Crystal  Symmetry  System  Theory  Remark  net spin moment [μ_B/atom]  experimental value
TiCrSe2  P-31m, #162  -  PBEsol  doubtful  0.55  -
Mn3Ni2  P4/mmm, #123  -  optB88-vdW+SOC  doubtful  1.82  -
Mn2Ge  P6_3/mmc, #194  +1% biaxial strain in the (0001) plane  r2SCAN  -  2.18  -
iron diboride  P6/mmm, #191  on the lattice of MoB2  LDA  -  0.85  -
Pb2MnO2Cl2  I4/mmm, #139  -  PBEsol+SOC  -  0.68  -
CaCrMnP2  I-4m2, #119  +1.5% biaxial strain in the (100) plane  HSE06  -  1.26  -
CrAu5  P2/m, #10  -  r2SCAN+rVV10  not the ground state  0.73  -
Fe2CoPd2Ni  P4mm, #99  -  LDA  -  1.47  -
La3MnN  P4/mmm  -  PBEsol+SOC  doubtful  0.51  -
MoHgInF6  P312, #149  -  optB86b-vdW+U+SOC  -  0.10  -
Ba2MnZn2As2O2  I4/mmm, #139  -  AM05  -  0.53  -
YCr2Ga2C  P4/mmm, #123  -  optB88-vdW+SOC  -  0.42  -
NbMn4Al  F-43m, #216  -  HSE06  -  2.33  -
TiFe4Au  F-43m, #216  -  PBEsol  doubtful  1.11  -
Co3Cu  I4/mmm  -  PBEsol  -  1.24  -
MnPtF6  R-3  -  LDA+U  -  0.00  -
Ni9CuAg2  C2/m, #12  -  LDA  -  0.42  -
D03 Fe3Ge  -  +2% biaxial strain in the (110) plane  LDA  -  1.32  unstrained Fe3Ge (Fm-3m): saturation moment per atom = 1.323 μB (saturation magnetisation)
Cu3Au-type Ni3In  -  -1.2% uniaxial strain along [001]  LDA  -  0.16  -
TaFePtPd  I-4m2, #119  -  mBEEF  -  0.51  -
V6AlGe  Pm-3, #200  -  PBEsol  doubtful  0.06  -
Cr5Pb  Cmmm, #65  on the lattice of V5Pb  PBEsol  doubtful  0.35  -
CaPdCoP2  F222  -  r2SCAN  -  0.33  -
BaTiMnSb2O  Pmmm, #47  -  AM05+SOC  -  0.56  -